Q: What does LDA (VWN) give for Ir2NiCuAl4 (Cmmm) (+1.2% uniaxial strain along [010])?
A: The D(E) averaged from about 0.2 eV below to about 0.2 eV above EF is 0.320 states/eV per atom.

Q: What does PBEsol give for an isolated sheet of HfSe2Te2Ti (-1% in-plane biaxial strain)?
A: The D(E) averaged from about 0.2 eV below to about 0.2 eV above EF is 0.366 states/eV per atom, the strain energy Es is 1.750 meV/atom and the average in-plane stress σ2D (+ tensile, − compressive) is -0.689 N/m.

Task: estimate the AM05 result for monoclinic Bi3I3Sb4 (No. 12).
Answer: D(E) averaged from about 0.2 eV below to about 0.2 eV above EF 0.620 states/eV per atom

Task: estimate the PBEsol result for monoclinic ScNb3 intermetallic (No. 10).
Answer: D(E) averaged from about 0.2 eV below to about 0.2 eV above EF 1.328 states/eV per atom

Task: estimate the LDA result for antiferrodistortive ETO (remark: doubtful).
Answer: D(E) averaged from about 0.2 eV below to about 0.2 eV above EF 0.762 states/eV per atom and spin polarisation near the Fermi level 71.28 %

Q: What does PBE give for a sheet of Zr2SSe2Te (-1% biaxial strain in its plane) (remark: doubtful)?
A: The D(E) averaged from about 0.2 eV below to about 0.2 eV above EF is 0.155 states/eV per atom.

Task: estimate the LDA result for β-manganese dioxide (-0.5% (001) biaxial strain).
Answer: D(E) averaged from about 0.2 eV below to about 0.2 eV above EF 0.248 states/eV per atom and largest atomic spin magnetic moment 2.576 μ_B
Experiment gives unstrained MnO2 (rutile, P42/mnm) an ordered moment of 2.34 μB (for Mn, neutron scattering).

Q: What does PBE give for hexagonal Mn3Sn intermetallic (No. 194) (-0.5% (0001) biaxial strain) (remark: doubtful)?
A: The D(E) averaged from about 0.2 eV below to about 0.2 eV above EF is 0.764 states/eV per atom and the spin polarisation near the Fermi level is -5.65 %.